DFT results

At the r2SCAN+rVV10 level, monoclinic lithium fluorosulfonate (C2/m) shows a magnetic moment per atom of 0.00 μ_B/atom.
At the r2SCAN level, cubic ScRuTe (F-43m) shows a calculated energy band gap of 0.00 eV.
According to r2SCAN, orthorhombic indium oxyhydroxide (Pmn2<sub>1</sub>) has a calculated minimum direct energy gap of 2.55 eV. When it is measured, the optical gap is 3.7 eV (at an unstated temperature, by diffuse reflectance, on a powder).
At the r2SCAN level, cubic ThCoH<sub>3</sub> (Pm-3m) shows a mass density of 10.14 g cm⁻³, an atomization energy per atom of 3.79 eV/atom and a density of states at the Fermi energy of 0.579 per eV per atom.